Simulation summary

| Formula | Symmetry | Theory | Largest atomic moment [μB] | Magnetisation [T] | Lead of parallel spins over the best other order [meV per magnetic atom] | measured |
|---|---|---|---|---|---|---|
| Mg2MnO3 | Cmc21 | r2SCAN+U | 4.05 | 0.00 | -34 | - |
| cubic NaOsO$_{3}$ | Fd$\bar{3}$m, No. 227 | DFT (r2SCAN) | 1.13 | 0.00 | -209 | NaOsO3 (Pnma): ordered moment = 1 μB (for Os, by neutrons and x-rays) |